DFT results

Q: What does r²SCAN, at 300 K with vibrations give for RbBa3TaO6 [R-3c]?
A: The equilibrium volume at 300 K (r2SCAN + phonons) is 18.17 A^3/atom.

Q: What does r²SCAN, at 300 K with vibrations give for Zr$_{5}$ZnSn$_{3}$ [P6$_{3}$/mcm, no. 193]?
A: The equilibrium volume at 300 K (r2SCAN + phonons) is 21.51 A^3/atom.

Task: estimate the r²SCAN, at 300 K with vibrations result for karrooite (MgTi$_{2}$O$_{5}$) [Cmcm, no. 63].
Answer: equilibrium volume at 300 K (r2SCAN + phonons) 11.48 A^3/atom
In the lab, it shows a volume of 11.37 Å³/atom (diffraction).

Q: What does r²SCAN, at 300 K with vibrations give for Ta$_{4}$Ag$_{3}$Al$_{4}$C$_{2}$ [P-3m1, no. 164]?
A: The equilibrium volume at 300 K (r2SCAN + phonons) is 15.45 A^3/atom.